Calculated properties

With rVV10, we obtain for monoclinic Sn2WMo2S10 (Cm, no. 8) a formation energy of -0.54 eV per atom. Calculations on the point defect Ge_Ga in tetragonal BaMnGa3 (P4/mmm, no. 123) (1/18 substitution) with r2SCAN (remark: doubtful) yield a net spin moment of the cell of 0.001 μB and a largest spin moment on one atom of 2.595 μB. With BLYP, we obtain for Y2CoZn (P4/mmm) a density of states within about 0.2 eV of the Fermi level of 0.716 states/eV per atom, a mean Fermi velocity of 4.120 10⁵ m/s, a spin polarisation near the Fermi level of 0.18 % and a largest spin moment on one atom of 0.648 μB. With GFN1-xTB (tight binding), we obtain for a two-dimensional crystal of Nb3WSe8 a density of states within about 0.4 eV of the Fermi level of 0.887 states/eV per atom. With PBEsol, we obtain for cubic Y2Ir6B (Fm-3m, no. 225) a bulk modulus of 246 GPa. Calculations on monoclinic Pt6Ni5Al (C2/m, no. 12) with PBEsol+SOC (remark: doubtful: the run may have ended in a false, metastable or unconverged electronic or spin state) yield a largest spin moment on one atom of 0.472 μB and a largest orbital moment on one atom, in size of 0.054 μB. Calculations on osbornite (titanium nitride) with r²SCAN+D3(BJ)-ATM yield a density of states within about 0.4 eV of the Fermi level of 0.405 states/eV per atom. With HSE06, we obtain for the point defect Bi_Ta in triclinic TaNb3Mo (P-1, no. 2) (1/6 substitution) a substitution energy of 0.42 eV. Calculations on a two-dimensional crystal of monoclinic BiSbSeTe2 (Cm, no. 8) (1L) with vdW-DF yield a hole mass (harmonic mean over directions) of 0.479 m_e. When ZrO2 (P21/c) is measured, the volume is 11.73 Å³/atom (298 K, diffraction). With r2SCAN, we obtain for rutile-type zirconia a volume of 12.9 Å³ per atom. With HSE12, we obtain for a (100)-oriented monoclinic Pb3Sn2Se2Te3 surface (C2/m, no. 12) (film thickness 6.4 Å) an electron affinity of 4.14 eV. Calculations on Zr3Ta4C7 (P1) with LDA yield a density of states within about 0.4 eV of the Fermi level of 0.279 states/eV per atom. Calculations on the (010) surface of MgCd3HgTe5 (Cm) (9.2 Å film) with rMS-RPBEl yield an ionization energy of 5.28 eV. Calculations on a (11-20)-oriented rhombohedral BaSrTe2 surface (R3m, no. 160) (film thickness 7.0 Å) with PBEsol+D3(BJ) (remark: doubtful: it includes the strain energy of another functional's geometry) yield a surface energy of 0.80 J/m². Calculations on orthorhombic KAg3ZrSe2S2 (Cmm2, no. 35) with MACE-MPA-0+D3(BJ) (machine-learned potential) yield a volume of 26.6 Å³ per atom. Calculations on a neutral N interstitial in In6NP5 (Pmm2) (24-atom cell, from the pure elements) with LDA (remark: doubtful: it includes the strain energy of another functional's geometry) yield a formation energy of 1.03 eV. With HSE06, we obtain for a (001)-oriented orthorhombic cobalt phosphoselenide surface (Pbca, no. 61) (film thickness 5.5 Å) a theoretical band gap of 0.73 eV. With HSE06, we obtain for a (110)-oriented tetragonal MnFe3CoNi surface (P4mm, no. 99) (film thickness 6.9 Å) (remark: doubtful) a work function of 4.47 eV. Calculations on the point defect Ti_Sc in orthorhombic ScInN2 (Pmc21, no. 26) (1/8 substitution) with r²SCAN+D3(BJ) yield a theoretical widest gap near the Fermi level of 2.154 eV and a theoretical gap between filled and empty levels of 0.000 eV. With LDA, we obtain for a (110)-oriented cubic ZrCo2Al surface (Fm-3m, no. 225) (film thickness 10.6 Å) a largest spin moment on one atom of 0.000 μB. Calculations on a (001)-oriented tetragonal Cs2VF4 surface (I4/mmm, no. 139) (film thickness 14.6 Å) with vdW-DF2 (remark: not the ground state; doubtful: it includes the strain energy of another functional's geometry) yield a surface energy of 0.17 J/m². Calculations on the point defect Co_Cr (next to 2 Cr and 6 V) in orthorhombic V3Cr3Mn2 (Pmmm, no. 47) (1/12 substitution) with SevenNet-l3i5 (machine-learned potential) yield a substitution energy of 0.11 eV. Calculations on orthorhombic Pt4AlGa (Pmc21, no. 26) with SevenNet-l3i5 (machine-learned potential) yield a volume of 15.2 Å³ per atom. Calculations on In5Al2P5Sb2 (R3m) with r2SCAN yield a lattice constant a of 4.220 Å and a lattice constant c of 72.67 Å.